compound & symmetry & system & expt. & functional & atomic volume [A^3/atom] \\
\hline
Bi2In2Co2O9 & Pbam & - & - & PBE+U & 14.1 \\
α-moly disilicide & - & uniaxially strained by -1.2% along [001] & unstrained MoSi2 (I4/mmm): volume = 13.42 Å³/atom (diffraction) & DFT-PBE & 13.5 \\
B2 rhodium aluminide & Pm-3m & under 7.5 GPa pressure & - & PET-MAD-S 1.6 (machine-learned potential) & 12.7 \\
PtIrGeSi & Pm & - & - & PET-OMat-S (machine-learned potential) & 15.6 \\
ordered In0.5Ga0.5Sb & Pmmn & - & - & DFT-PBEsol & 29.7 \\
cadmium indium selenide & I-42m & under 3 GPa pressure & - & PET-OMat-S (machine-learned potential) & 27.6 \\
AgAu3InBi & P-6m2 & - & - & PET-OMat-S (machine-learned potential) & 21.4 \\
Ta2Nb3N5 & P-6m2 & +1.2% biaxial strain in the (0001) plane & - & SevenNet-l3i5 (machine-learned potential) & 11.3 \\
Ga3AlN3Sb & P3m1 & - & - & DFT (LDA) & 14.7 \\
Fe4CoPdNi2 & Amm2 & biaxial ε∥ = +1.5%, (001) plane & - & DFT-PBEsol & 11.7 \\
WO3 & P4/nmm & -1.5% biaxial strain in the (001) plane & unstrained WO3 (P4/nmm): volume = 13.83 Å³/atom (diffraction) & PET-OMat-S (machine-learned potential) & 14.1 \\
t-hafnium dioxide & - & - & HfO2 (P21/c): volume = 11.53 Å³/atom (diffraction) & DFT-PBEsol & 10.9 \\
Sc2InAlO6 & R3 & -2% biaxial strain in the (0001) plane & - & MACE-MPA-0 (machine-learned potential) & 11.1 \\
InB5N6 & P-62m & - & - & PET-OMAD-S+D3(BJ) (machine-learned potential) & 10.2 \\
ordered CuIn0.75Ga0.25O2 & P-3m1 & biaxial ε∥ = +1.5%, (0001) plane & - & DFT-PBEsol & 13.3 \\
SiO2 & P6222 & - & volume = 13.23 Å³/atom (diffraction) & r2SCAN+rVV10 & 13.6 \\